Calculated properties

compound	space group	case	functional	result	measured
tetragonal SnZrBa2O6	P4/mmm, #123	uniaxial [100] strain of +1%, laterally clamped	HSE06@PBE	calculated lowest direct bandgap 4.177 eV	unstrained BaZr0.5Sn0.5O3 (alloy, Pm-3m): band gap 4.2 eV (UV-vis diffuse reflectance at room temperature)
MoSSe	P-6m2	-	optB88-vdW	average volume per atom 20.0 Å3/atom	-
monoclinic Mo4WS10	Cm, #8	(100) plane strained biaxially by +3%, remaining dimensions unchanged	PBE+D3(BJ)	nearest-neighbor distance averaged over all atoms 2.415 angstrom; minimum first-shell distance around Mo 2.411 angstrom; d_max from Mo to its first coordination shell 2.428 angstrom	-
4H-SiC	P63mc	at 5 GPa	Tersoff (force field)	average volume per atom 9.9 Å3/atom	SiC (27-layer polytype, R3m) at ambient pressure: volume 10.34 Å³/atom (diffraction)
hexagonal TaGaC2	P63mc, #186	-	SevenNet-l3i5 (machine-learned potential)	formation energy from the elements 0.21 eV per atom	-
W4VN5	I4/m	-	DFT-PBE	calculated E_gap 0.00 eV	-
cubic titanium carbide	-	uniaxial [001] strain of +1%	MEAM (force field)	average volume per atom 10.9 Å3/atom	unstrained TiC (Fm-3m): volume 10.13 Å³/atom (diffraction)
tetragonal ZnPbS2	P-4m2, #115	-	DFT-PBEsol	hole eff. mass (directional harmonic avg.) 0.559 m0	-